Q: What does CHGNet 0.3.0+D3(BJ) (machine-learned potential) give for InBiNb2O8 (space group I-4)?
A: The isotropic shear modulus μ (Hill approximation) is 19.05 GPa, the Hill-averaged Young's modulus is 54.61 GPa, the C11 is 224.2 GPa, the C12 is 118.5 GPa, the C13 is 94.05 GPa and the C33 is 182.8 GPa.

Task: estimate the AM05 result for Al1 O3 Sn1 (space group #162).
Answer: hole effective mass (harmonic mean over directions) 0.493 m₀

Task: estimate the PBEsol+DMFT result for NiCu5 (space group P2/m).
Answer: theoretical band-gap energy 0.00 eV

Q: What does HISS give for Mn3FeCo2Ni6 (space group Pmm2) (+2% biaxial strain in the (001) plane)?
A: The magnetization M is 1.84 μ_B/atom.

Task: estimate the MS-B86bl result for A15 V3Au (space group Pm-3n) (-2% uniaxial strain along [110]).
Answer: DOS near EF (about ±0.2 eV) 1.599 states/eV per atom

Q: What does DFT-PBEsol give for SnTe (tin telluride) (space group #194)?
A: The C13 is 40.70 GPa, the C33 is 86.82 GPa, the C44 is 37.29 GPa, the isotropic Poisson ratio (VRH) is 0.301, the longitudinal sound velocity vl (polycrystalline) is 3.344 km/s and the polycrystalline transverse sound velocity is 1.784 km/s.
Experiment gives SnTe (Fm-3m) a Poisson's ratio of 0.3 (ultrasonic pulse echo), a longitudinal speed of sound of 3.23 km/s (298 K) and a transverse speed of sound of 1838 m/s.

Task: estimate the mBEEF result for Pt4Ru5 (space group I4/mmm) (on the lattice of Ag4Ru5) (remark: doubtful: the k-mesh, or the interpolation on it, may be too coarse).
Answer: DOS near EF (about ±0.2 eV) 1.208 states/eV per atom

Q: What does DFT-r2SCAN give for Bi2 Cs1 Ge2 K1 (space group #156)?
A: The cell volume per atom is 36.5 Å³/atom.

Task: estimate the DFT-PBEsol result for As3 Be2 Ge1 P1 Sn1 (space group #1).
Answer: conduction-band effective mass 0.31 m₀

Q: What does WC give for Ba2 Ca1 Se6 Ta1 (space group #12)?
A: The DOS near EF (about ±0.2 eV) is 0.525 states/eV per atom.

Q: What does DFT-PBEsol give for α-PbO2 (space group Pbcn) (at 2 GPa)?
A: The cell volume per atom is 13.5 Å³/atom.
As measured, PbO2 (Pbcn) at ambient pressure has a volume of 13.49 Å³/atom (diffraction).

Q: What does HSEsol give for In1 S1 Sc2 (space group #166)?
A: The theoretical band-gap energy is 0.00 eV.